First-principles data

In the lab, Ca3Mn2O7 (Cmc21) shows a volume of 11.10 Å³/atom (298 K, diffraction). Calculations on Ca3Mn2O7 in Cmc21 with r2SCAN yield a volume per atom of 11.0 Å³ per atom.